## triclinic SnZr4Hf6O21 (space group #2)
r²SCAN results
K0: 168 GPa

## trigonal Ba2BO3Br (space group #164)
r²SCAN+rVV10 results
K0: 52 GPa

## trigonal Zr3ScC2 (space group #164)
r²SCAN results
K0: 121 GPa

## monoclinic V2MgO6 (space group #12)
r²SCAN results
K0: 40 GPa

## monoclinic Sc7C5 (space group #12)
r²SCAN results
K0: 129 GPa

## Zr3N4 (space group I4132)
r²SCAN results
K0: 190 GPa
measured: Zr3N4 (I-43d): bulk modulus = 217 GPa (give or take 20, corrected for porosity, by picosecond laser ultrasonics, on a porous, oxygen-bearing polycrystal)

## BaAl2ZrO6 (space group P-1)
r²SCAN results
K0: 98 GPa

## orthorhombic VSbO5 (space group #19)
r²SCAN results
K0: 55 GPa